DFT results

formula  space group  theory  remark  result  experimental value
Er7In9O24  R-3  DFT (LDA)  4f levels left out  theoretical minimum direct band gap 2.19 eV; theoretical band gap with SOC 2.11 eV  -
bismuth(III) oxychloride  P4/ncc  DFT-HSE06  -  theoretical minimum direct band gap 4.17 eV  BiOCl (P4/nmm): smallest direct gap 3.5 eV (298 K, optical absorption)
Ga$_{12}$Na$_4$P$_{10}$Zn  I$\bar{4}$3m  DFT-HSE06  -  theoretical minimum direct band gap 1.37 eV  -
dysprosium orthoniobate  I4$_1$/a  DFT-HSE06  4f levels left out  theoretical minimum direct band gap 5.62 eV; theoretical band gap with SOC 5.45 eV  DyNbO4 (C2/c): optical gap 4.93 eV (from a fit with excitons, not a Tauc plot, at room temperature, by diffuse reflectance, on a powder); DyNbO4 (monoclinic fergusonite, C2/c): band gap 4.93 eV (powder, UV-vis diffuse reflectance)
AgBaBiSe$_3$  P2$_1$/m  DFT-HSE06  -  theoretical minimum direct band gap 1.65 eV  -
In$_3$KSe$_4$  I422  DFT-HSE06  -  theoretical minimum direct band gap 2.50 eV  -
CaCd2Sb2  P-3m1  DFT-HSE06  -  theoretical minimum direct band gap 0.87 eV  -
MgHf2N2S2  R-3m  DFT-HSE06  -  theoretical minimum direct band gap 3.52 eV  -
K2SrBeI4Br2  Cmc21  DFT-HSE06  -  theoretical minimum direct band gap 4.79 eV; theoretical band gap with SOC 4.54 eV  -
H$_4$Mg$_3$O  P$\bar{3}$m1  DFT-HSE06  -  theoretical minimum direct band gap 5.92 eV  -
Br$_3$Cl$_4$CsW$_3$  R3  DFT-HSE06  -  theoretical minimum direct band gap 4.24 eV; theoretical band gap with SOC 3.96 eV  -
Ba$_2$O$_6$SrW  I4/m  DFT-HSE06  -  theoretical minimum direct band gap 4.50 eV; theoretical band gap with SOC 4.42 eV; density ρ 6.78 g/cm3; E$_{hull}$ (compound itself excluded from the hull) -35 meV/atom  -
F$_2$O$_5$Sc$_4$  I4cm  DFT-HSE06  -  theoretical minimum direct band gap 6.27 eV  -
BeIn$_2$S$_4$  Pnma  DFT-HSE06  -  theoretical minimum direct band gap 2.09 eV  -
PtN2  Pa-3  DFT-HSE06  -  theoretical minimum direct band gap 2.74 eV  -
Ba7SrCaSi12O15(CN2)6N8  P1  PBE0  -  theoretical minimum direct band gap 5.68 eV; theoretical band gap with SOC 5.60 eV; density ρ 3.53 g/cm3; E$_{hull}$ (compound itself excluded from the hull) 26 meV/atom  -
Na$_4$O$_3$Zn  Cc  DFT-HSE06  -  theoretical minimum direct band gap 2.79 eV  -
bismuth orthoarsenate  I4$_1$/amd  DFT-HSE06  -  theoretical minimum direct band gap 4.92 eV  -
GeO$_4$W  Cmmm  r²SCANh  -  theoretical minimum direct band gap 1.40 eV; density ρ 8.75 g/cm3  -
CdGeRb$_2$Te$_6$Zn$_2$  C2/c  DFT-HSE06  -  theoretical minimum direct band gap 1.22 eV  -
Ba$_3$OPb  P6$_3$/mmc  DFT-r2SCAN  -  theoretical minimum direct band gap 0.34 eV  -
CuCd2InSe4  I-42m  DFT-HSE06  -  theoretical minimum direct band gap 1.04 eV  CuCd2InSe4 (alloy, F-43m): band gap 1.05 eV
carborundum  P6$_3$  DFT-HSE06  -  theoretical minimum direct band gap 3.94 eV; density ρ 3.13 g/cm3; E$_{hull}$ (compound itself excluded from the hull) 90 meV/atom  SiC (3C, F-43m): smallest direct gap 6.0 eV (298 K); SiC (6H, P63mc): density 3210 kg/m³ (300 K)
copper scandium oxide  P2/c  DFT-HSE06  -  theoretical minimum direct band gap 2.97 eV; density ρ 4.75 g/cm3; E$_{hull}$ (compound itself excluded from the hull) 64 meV/atom  CuScO2 (3-layer polytype, R-3m): optical gap 3.88 eV (powder, UV-vis absorption spectra)